Simulation summary

| Compound | Symmetry | Case | Functional | Result | measured |
|---|---|---|---|---|---|
| HfIr2Si2 | I4/mmm | on the lattice of HfNi2Si2 | r2SCAN | density of states within about 0.2 eV of the Fermi level 0.256 states/eV per atom | - |
| TiNb2Si2 | P4/mbm | - | HSE06 | density of states within about 0.2 eV of the Fermi level 0.194 states/eV per atom | - |
| zirconium nitride | P-62m | - | PBEsol | density of states within about 0.2 eV of the Fermi level 0.701 states/eV per atom; Drude plasma energy (mean over directions) 3.833 eV; Drude plasma energy (in the basal plane) 3.246 eV; Drude plasma energy (along c) 4.796 eV; resistivity times mean free path, ρλ (mean over directions) 11.76 10⁻¹⁶ Ω m²; resistivity times mean free path, ρλ (in the basal plane) 16.31 10⁻¹⁶ Ω m² | ZrN (Fm-3m): plasma energy = 8.07 eV (film, 295 K, Drude-Lorentz fit to published optical spectra), plasma energy = 7.66 eV (film, 295 K, Drude-Lorentz fit to published optical spectra), plasma energy = 7.35 eV (film, 295 K, Drude-Lorentz fit to published optical spectra) |
| Zr3Zn | I4/mmm | - | r2SCAN | density of states within about 0.2 eV of the Fermi level 0.673 states/eV per atom; mean Fermi velocity 3.250 10⁵ m/s; Drude plasma energy (mean over directions) 3.145 eV; Drude plasma energy (in the basal plane) 3.259 eV; Drude plasma energy (along c) 2.905 eV; resistivity times mean free path, ρλ (mean over directions) 21.06 10⁻¹⁶ Ω m² | - |
| YZrAg2 | Amm2 | - | r2SCAN+SOC | density of states within about 0.2 eV of the Fermi level 1.184 states/eV per atom; mean Fermi velocity 2.048 10⁵ m/s | - |
| Y2CuO2 | I4/mmm | on the lattice of Y2AuO2 | PBEsol | density of states within about 0.2 eV of the Fermi level 0.221 states/eV per atom | - |
| TaNbWMo | P4mm | - | r2SCAN+SOC | density of states within about 0.2 eV of the Fermi level 0.641 states/eV per atom; mean Fermi velocity 6.775 10⁵ m/s | - |
| HfNb2Mn | Immm | - | TM | density of states within about 0.2 eV of the Fermi level 0.794 states/eV per atom; mean Fermi velocity 3.975 10⁵ m/s | - |